- hexagonal gallium monophosphide, -1.5% (0001) biaxial strain: HSE06@PBE calculated lowest direct bandgap 2.315 eV [measured: GaP (wurtzite, P63mc): band gap 2.13 eV (nanostructure, 4 K)]
- ordered SnSe₁.₅Te₀.₅, 2D sheet: GGA-PBE (remark: doubtful) work function Φ 5.5 eV